First-principles data

AgAu8Ge2 (C2/m) by r2SCAN meta-GGA → calculated band gap 0.00 eV
(NH₄)₂Cd₃(SO₄)₃(OH)₂·2H₂O (Cmc2₁, no. 36) by HSE06 hybrid DFT → calculated band gap 5.43 eV
Bi₂TmK₃S₆ (C2/m, no. 12) by HSE06 hybrid DFT (remark: 4f levels left out) → calculated band gap 2.79 eV
calcium magnesium silicide (P-62m, no. 189) by HSE06 hybrid DFT → calculated band gap 0.33 eV [lab value: CaMgSi (Pnma): band gap = 0.26 eV (photoemission)]
UKBS₄ (P2₁/m, no. 11) by HSE06 hybrid DFT → calculated band gap 2.04 eV
PdCuAsSe₂ (Cmc2₁, no. 36) by HSE06 hybrid DFT → calculated band gap 0.00 eV
ZrIn₂BaCl₈ (P2/m, no. 10) by HSE06 hybrid DFT → calculated band gap 2.65 eV
NbBe2 (Fd-3m) by r2SCAN meta-GGA → calculated band gap 0.00 eV [lab value: band gap = 0 eV (cubic, a metal, no gap)]
GaPbAg₂F₈ (P2/m, no. 10) by HSE06 hybrid DFT → calculated band gap 0.99 eV
AlRb₂H₂F₃ (Cmmm, no. 65) by r2SCAN meta-GGA → calculated band gap 5.01 eV
C₁₀H₁₀Br₂O₂ (Cc, no. 9) by r²SCAN+rVV10 → calculated band gap 1.82 eV
AlCuAu₂ (I-4m2, no. 119) by r2SCAN meta-GGA → calculated band gap 0.00 eV
RbKTi4(PO4)6 (R-3) by HSE06 hybrid DFT → calculated band gap 4.49 eV
Cm₂AuP₂O (C2/m, no. 12) by HSE06 hybrid DFT → calculated band gap 0.08 eV
C₁₆H₁₀N₄O₅ (C2/c, no. 15) by HSE06 hybrid DFT → calculated band gap 3.41 eV
FeLuKO₃ (Cmcm, no. 63) by HSE06 hybrid DFT → calculated band gap 2.59 eV
cubic perovskite BZO by HSE06 hybrid DFT → calculated band gap 4.69 eV [lab value: band gap = 4.74 eV (cubic perovskite, UV-visible transmittance)]
BiGa₅Sr₅ (P-6m2, no. 187) by r2SCAN meta-GGA → calculated band gap 0.00 eV
LiNaCsBr₃ (Cmcm, no. 63) by r²SCAN+rVV10 → calculated band gap 5.21 eV
dichromium pentoxide (Cmcm, no. 63) by HSE06 hybrid DFT → calculated band gap 3.05 eV
Ru₄Nb₃Hf (Pmmm, no. 47) by r2SCAN meta-GGA → calculated band gap 0.00 eV
MoCuSbO₆ (P4₂nm, no. 102) by HSE06 hybrid DFT → calculated band gap 2.19 eV
Ta2S (P4/nmm) by HSE06 hybrid DFT → calculated band gap 0.00 eV
AuYBaSe₃ (Cmcm, no. 63) by HSE06 hybrid DFT → calculated band gap 1.94 eV